First-principles data

crystal; space group; system; functional; result; experiment
GaB4As5; Cm; -; TASK; calculated lowest direct band-gap energy E_dir 1.342 eV; -
NaAlSbH; P63mc; on the lattice of NaAlAsH; evGW0@r2SCAN; calculated lowest direct band-gap energy E_dir 3.806 eV; -
Cs2Bi2O5; P1; -2.25% uniaxial strain parallel to [100]; evGW0@r2SCAN; calculated lowest direct band-gap energy E_dir 3.312 eV; -
Cs2KCo3Se6; C2/m; +2.4% biaxial strain in the (100) plane, other dimensions held; GW (G0W0@PBEsol); calculated lowest direct band-gap energy E_dir 0.910 eV; -
ordered Mg0.5Zn0.5O; P4/nmm; (001)-plane biaxial strain: -1%; hybrid DFT (HSE06); calculated lowest direct band-gap energy E_dir 4.798 eV; Mg0.5Zn0.5O (alloy, P63mc): band gap = 4.5 eV (film)
ordered Sc0.25In0.5Al0.25N; R3m; (0001)-plane biaxial strain: +1%; hybrid DFT (HSE06); calculated lowest direct band-gap energy E_dir 2.798 eV; -
SrCaMgPAs; Cmc21; -; DFT (PBEsol); calculated lowest direct band-gap energy E_dir 1.253 eV; -
BaCu2Se2; I4/mmm; -; B3LYP; calculated lowest direct band-gap energy E_dir 1.748 eV; BaCu2Se2 (Pnma): band gap = 1.63 eV (diffuse reflectance)
Mg3PCl3; Pm-3m; -; hybrid DFT (HSE06); calculated lowest direct band-gap energy E_dir 3.307 eV; -
KAcSeTe; R3m; -; DFT (PBEsol); calculated lowest direct band-gap energy E_dir 2.245 eV; -
Ba2MgH6; P-3m1; -; PBEsol+D3(BJ); calculated lowest direct band-gap energy E_dir 2.832 eV; -
In2Ga3AlN6; P3m1; -; hybrid DFT (HSE06); calculated lowest direct band-gap energy E_dir 1.844 eV; -
HgZn5S3Se3; P3m1; -; hybrid DFT (HSE06); calculated lowest direct band-gap energy E_dir 1.833 eV; -
ordered ZnGe0.5Si0.5Sb0.5P1.5; P1; -; DFT (r2SCAN); calculated lowest direct band-gap energy E_dir 1.167 eV; -
ordered In0.8Al0.2N; R3m; -; hybrid DFT (HSE06); "calculated lowest direct band-gap energy E_dir 0.982 eV; harmonic mean of the directional hole effective masses 0.277 m₀"; -
ZnLiVO4; Cmcm; pressurized to 5 GPa; DFT (PBEsol); calculated lowest direct band-gap energy E_dir 2.953 eV; -
Sr3Ca3GeS8; R-3m; -; DD-r2SCANH+SOC; calculated lowest direct band-gap energy E_dir 2.117 eV; -
CsTiO6Cl; P312; -; TASK; calculated lowest direct band-gap energy E_dir 2.391 eV; -
ordered GaInTe2.5Se0.5; Cm; -; HSE06+D3(BJ); "calculated lowest direct band-gap energy E_dir 1.150 eV; harmonic mean of the directional hole effective masses 0.526 m₀"; -
BaLaAuTe3; Cmcm; -; HSEsol; calculated lowest direct band-gap energy E_dir 1.632 eV; -
BeO; P63/m; -; hybrid DFT (HSE06); calculated lowest direct band-gap energy E_dir 8.250 eV; BeO (wurtzite, P63mc): band gap = 10.6 eV
Cs3LaY2S6; Cm; in the Cs3LaSc2S6 lattice; DD-r2SCANH; calculated lowest direct band-gap energy E_dir 4.219 eV; -
Cd7Se6Te; R3m; -; hybrid DFT (HSE06); "calculated lowest direct band-gap energy E_dir 0.816 eV; harmonic mean of the directional hole effective masses 0.341 m₀"; -
Pb3SiO6; R-3; -; AM05; calculated lowest direct band-gap energy E_dir 0.553 eV; -
ordered In0.5Al0.5P0.5Sb0.5; Pmm2; (001) plane strained biaxially by -3%, remaining dimensions unchanged; DFT (r2SCAN); calculated lowest direct band-gap energy E_dir 0.687 eV; -
SrAlAuS3; Cmcm; -; r2SCAN+SOC; calculated lowest direct band-gap energy E_dir 1.903 eV; -
Cs3TlF4; R3m; (0001) plane strained biaxially by +2%, remaining dimensions unchanged; RS-DDH; calculated lowest direct band-gap energy E_dir 7.583 eV; -
KNa2P; Fm-3m; -; TASK; calculated lowest direct band-gap energy E_dir 3.418 eV; -
MgCN2; I-4m2; -; M06-SX; calculated lowest direct band-gap energy E_dir 5.378 eV; -
Zn3HgW2O8; P1; +2.4% uniaxial strain along [001]; mBEEF; calculated lowest direct band-gap energy E_dir 1.598 eV; -
rock-salt calcium oxide; Fm-3m; (111)-plane biaxial strain: -1%; DD-RSH-CAM; calculated lowest direct band-gap energy E_dir 7.384 eV; unstrained CaO (NaCl structure, Fm-3m): smallest direct gap = 6.88 eV (2 K, at X)
lanthanum oxyselenide; I4/mmm; (001)-plane biaxial strain: +1%; r2SCAN+rVV10; calculated lowest direct band-gap energy E_dir 3.003 eV; -